Simulation summary

Task: estimate the r²SCAN result for the point defect Ca_Ge⁰ (3-fold site) in CaZnGe (space group No. 157) (supercell of 27 atoms).
Answer: average outward displacement of the defect's nearest neighbors 0.212 angstrom and maximum host-atom displacement 0.278 angstrom

Q: What does LDA give for the point defect Sb_Sn in CoSn₂ (space group No. 140) (1/16 substitution)?
A: The density of states within about 0.4 eV of the Fermi energy is 0.564 states/eV per atom.

Task: estimate the GGA-PBEsol result for the point defect C_N (site 3 of 4) in InGa₃N₄ (space group No. 160) (x_C = 6.25%).
Answer: calculated energy gap between occupied and unoccupied states 0.000 eV and calculated widest band gap in the vicinity of the Fermi level 0.218 eV
When In0.25Ga0.75N (alloy, wurtzite, P63mc) is measured, the band gap is 2.71 eV (film, spectroscopic ellipsometry).

Q: What does HSE give for a (100)-oriented film of Co₂N (ca. 8 Å thick, outermost cobalt exchanged for iridium)?
A: The work function is 5.2 eV.

Task: estimate the PET-OMat-S+D3(BJ) (machine-learned potential) result for the point defect Asᵢ⁰ in CaMg₂PAs (space group No. 156) (30-atom supercell, referenced to the pure elements).
Answer: energy of formation 2.9 eV

Task: estimate the r²SCAN result for the point defect V_K⁰ in KAt (space group No. 225) (supercell of 32 atoms).
Answer: net magnetic moment of the simulation cell (spin only) 0.911 Bohr magnetons and largest on-site spin moment 0.092 Bohr magnetons

Task: estimate the r²SCAN result for the point defect V_Ru⁰ (site 1 of 3) in Ru₅Rh (space group No. 187) (supercell of 54 atoms).
Answer: average outward displacement of the defect's nearest neighbors -0.005 angstrom and maximum host-atom displacement 0.036 angstrom

Task: estimate the rVV10 result for In₇FeSe₈ (space group No. 156) (two dopants in close proximity).
Answer: net magnetic moment of the simulation cell (spin only) 8 Bohr magnetons, largest on-site spin moment 3.285 Bohr magnetons and pair association energy (negative favors association) 0.045 eV

Task: estimate the LDA result for the point defect V_La⁰ (next to 1 Ge, 2 P and 3 Te) in La₄GePTe₂ (space group No. 10) (32-atom supercell, referenced to the pure elements) (remark: doubtful: it includes the strain energy of another functional's geometry).
Answer: energy of formation 4.3 eV

Task: estimate the HSE result for the (100) surface of MgSO4 (space group I-4) (13.1 Å film).
Answer: surface energy γ 0.5 J m-2

Task: estimate the r²SCAN result for the point defect Ni_Sn in α-SnS (1/16 substitution).
Answer: net magnetic moment of the simulation cell (spin only) 2 Bohr magnetons and largest on-site spin moment 1.330 Bohr magnetons

Task: estimate the r2SCAN+D3(BJ)-ATM+SOC result for a neutral S vacancy (site 1 of 3) in HfPt2S3Se3 (space group P3m1) (36-atom cell, from the pure elements).
Answer: energy of formation 2.5 eV

Task: estimate the HSE result for the point defect Pb_Ga in WCr₄Ga (space group No. 216) (1/4 substitution).
Answer: substitution energy 2.3 eV

Q: What does HSE give for a CoCu₈(110) slab (space group No. 139) (10.6 Å thick film)?
A: The net magnetic moment μ is 0.2 Bohr magnetons per atom.

Q: What does r²SCAN give for a neutral Zn vacancy in SrZn2InGa (space group I4mm) (25-atom cell)?
A: The average outward displacement of the defect's nearest neighbors is -0.167 angstrom and the maximum host-atom displacement is 0.289 angstrom.

Q: What does HSEsol give for Ni₂CuAl₄ (space group No. 12)?
A: The density of states within about 0.4 eV of the Fermi energy is 0.228 states/eV per atom.

Q: What does GGA-PBEsol give for an IrNi₅(010) slab (space group No. 8) (7.6 Å thick film)?
A: The average nearest-neighbor distance is 2.396 angstrom, the vertical distance between the film's topmost and bottommost nuclei is 6.284 angstrom and the separation of the closest pair of atoms is 2.366 angstrom.

Task: estimate the HSEsol result for an YHf₅N₆(010) slab (space group No. 12) (9.6 Å thick film) (remark: doubtful: it includes the strain energy of another functional's geometry).
Answer: surface energy γ 3.4 J m-2

Q: What does PET-OMat-S (machine-learned potential) give for Zr₂IrZn (space group No. 11)?
A: The volume per atom is 19 Å³ per atom.

Task: estimate the r²SCAN result for the point defect Bi_Ge in a sheet of TaGeTe₄ (1/6 substitution) (remark: doubtful: the cells may differ in a second way, such as a distortion that only some of them made, so their differences needn't come from the stated change).
Answer: work function 4.7 eV

Task: estimate the r²SCAN result for a LiBa₂RuO₆(110) slab (space group No. 225) (5.6 Å thick film).
Answer: net magnetic moment μ 0.1 Bohr magnetons per atom

Task: estimate the HSE result for the point defect V_Sc⁰ in Sc₄BiSb₂ (space group No. 122) (supercell of 28 atoms).
Answer: density of states within about 0.4 eV of the Fermi energy 0.759 states/eV per atom

Q: What does HSE12 give for a Zr₄RhGa(100) slab (space group No. 97) (13.3 Å thick film)?
A: The work function is 3.3 eV.

Task: estimate the MS1 result for the point defect I_Br in a sheet of At₂Br (1/12 substitution) (remark: doubtful).
Answer: EA 4.7 eV

Task: estimate the GGA-PBEsol result for LaFeO₃ (space group No. 167).
Answer: unit-cell edge length a 5.432 angstrom, c-axis lattice parameter 13.09 angstrom, mass density 7.229 g/cm³, average nearest-neighbor distance 2.034 angstrom and separation of the closest pair of atoms 1.927 angstrom
As measured, LaFeO3 (orthorhombic, Pnma) has a density of 6.63 g/cm³.

Task: estimate the rVV10 result for WMo2S3Te3 (space group Cm) (remark: without LO-TO splitting).
Answer: maximum zone-center phonon frequency (no LO-TO splitting) 383 cm-1

Q: What does optB88-vdW give for a neutral H interstitial in BaPt3Cu2 (space group P6/mmm) (36-atom cell)?
A: The density of states within about 0.4 eV of the Fermi energy is 0.510 states/eV per atom.

Task: estimate the r²SCAN result for a W₂PtPd₃(110) slab (space group No. 25) (9.0 Å thick film).
Answer: average nearest-neighbor distance 2.637 angstrom, vertical distance between the film's topmost and bottommost nuclei 6.923 angstrom and separation of the closest pair of atoms 2.503 angstrom

Q: What does r²SCAN give for ZrRuCoAl (space group No. 44)?
A: The Voigt–Reuss–Hill shear modulus is 107.5 GPa, the VRH Young's modulus is 272.1 GPa, the νH is 0.265, the polycrystalline longitudinal elastic wave velocity vl is 6.507 km/s, the speed of sound (shear waves, polycrystal) is 3.678 km/s and the elastic-constant Debye temperature TD is 499.1 K.

Task: estimate the GGA-PBEsol result for CsPbTlBr₆ (space group No. 149) (remark: without LO-TO splitting).
Answer: maximum zone-center phonon frequency (no LO-TO splitting) 146 cm-1

Q: What does GGA-PBEsol give for a ZrAu₂Ga(110) slab (space group No. 225) (4.6 Å thick film)?
A: The surface energy γ is 1.2 J m-2.

Q: What does HSE give for a MnCoGe(101̄0) slab (space group No. 194) (7.0 Å thick film)?
A: The net magnetic moment μ is 1.6 Bohr magnetons per atom.